Calculated properties

Within DFT (PBEsol), Ni2Cu3 in R-3m (+3% uniaxial strain along [0001], other dimensions held) (remark: doubtful) is found to have a largest atomic spin magnetic moment of 0.146 Bohr magnetons. hexagonal Rh6PbGe in P-6m2, no. 187 was studied in DFT (PBEsol) (remark: doubtful: it includes the strain energy of another functional's geometry), where its formation energy equals -0.04 eV atom⁻¹. Within DFT (PBE), monoclinic Pt2RuCoSi4 in Pm, no. 6 (at 12 GPa) is found to have a DOS within ~0.2 eV of E_F of 0.230 states/eV per atom. monoclinic BaSrTi2O6 in Cm, no. 8 (+1.5% shear strain between [100] and [010]) was studied in DFT (r2SCAN), where its E_strained − E_unstrained equals 0.246 meV atom⁻¹ and its σ_shear equals 0.514 GPa. TaMoSe4 in P-3m1 (-0.75% biaxial strain in the (0001) plane) was studied in DFT (PBE), where its DOS within ~0.4 eV of E_F equals 0.353 states/eV per atom. Within hybrid DFT (HSE06), trigonal WCrS2Se2 in P3m1, no. 156 (-3% biaxial strain in the (0001) plane) is found to have a computed lowest direct bandgap of 1.267 eV. monoclinic MoPtSe4 in C2/m, no. 12 was studied in r2SCAN+rVV10, where its volume per atom equals 21.4 A^3/atom. trigonal CaZn2Sb2 in P-3m1, no. 164 was studied in TPSS (remark: doubtful: it includes the strain energy of another functional's geometry), where its formation energy equals -0.43 eV atom⁻¹. simple cubic Ge in Pm-3m, no. 221 was studied in DFT (r2SCAN), where its volume per atom equals 19.2 A^3/atom. Experiment gives Ge (Fd-3m) a volume of 22.64 Å³/atom (298 K, diffraction). Within DFT (PBEsol), NaAsF4 in Cmcm (remark: without LO-TO splitting) is found to have a highest phonon wavenumber at q = 0 (without LO–TO splitting) of 635 cm⁻¹. cubic WSi2 in Fm-3m, no. 225 was studied in DFT (PBE), where its mass per unit volume equals 7.781 g/cc, its average nearest-neighbour interatomic distance equals 2.553 angstrom, its lattice constant a equals 5.895 angstrom and its minimum nearest-neighbour distance for W equals 2.553 angstrom. As measured, WSi2 (C11b, I4/mmm) has a density of 9870 kg/m³. A two-dimensional structure of ZrSSe (+1% biaxial strain in its plane) was studied in optB86b-vdW (remark: doubtful), where its electron affinity (EA) equals 5.29 eV.